Simulation summary

[evGW0@PBEsol] Na2H4InO4Br (space group P4/nmm, #129): calculated band gap E_g = 6.1 eV
[r²SCAN+D3(BJ)] C3H20N4Se10 (space group Fmm2, #42): CBM effective mass = 1.00 m_0
[LDA (VWN)] Zn2InSb2 (space group I4/mmm, #139): N(E) within ~0.2 eV of E_F = 0.328 states/eV per atom
[HSE] rock-salt LaSb (remark: doubtful: it includes the strain energy of another functional's geometry): ΔE_f = -1.5 eV/atom [measured: formation enthalpy = -261.1 kJ/mol (300 K, direct-reaction isoperibol calorimetry)]
[PET-OMAD-S (machine-learned potential)] CsAlTe2 (space group Ama2, #40): bulk elastic modulus = 6 GPa
[HSE] Fe2WCSn (space group P4/mmm, #123), +2% biaxial strain in the (001) plane: N(E) within ~0.2 eV of E_F = 0.288 states/eV per atom, DOS spin polarization near E_F = -78.29 %, maximum local spin moment = 2.521 μB
[GGA-PBEsol] Gd4BiSbN4 (space group P4/mmm): cell volume per atom = 21 A^3/atom
[LDA] CoInSn (space group F-43m, #216): ΔE_f = -0.1 eV/atom
[rev-vdW-DF2] Co4AgRu5 (space group P4/mmm, #123): N(E) within ~0.2 eV of E_F = 1.332 states/eV per atom, DOS spin polarization near E_F = 2.60 %, maximum local spin moment = 0.696 μB
[PET-OMAD-S (machine-learned potential)] Ta2Co (space group I4/mcm, #140), +3% uniaxial strain along [110], other dimensions held: E_strain = 11.79 meV/atom, uniaxial stress (+ tensile, − compressive) = 8.018 GPa
[r²SCAN] Rb2LiAuH6 (space group I4/mmm): cell volume per atom = 16 A^3/atom
[PBE0] Na2NiCrF7 (space group Imma, #74): total magnetic moment per atom = 0.5 μB/atom